Calculated properties

NaCl-type scandium monosulphide by DFT-r2SCAN -> volume 17.7 Å³ per atom [measured: volume 17.23 Å³/atom (diffraction)]
orthorhombic thallous fluoride (space group Pbcm) by rev-vdW-DF2 -> volume 21.9 Å³ per atom [measured: volume 21.68 Å³/atom (diffraction)]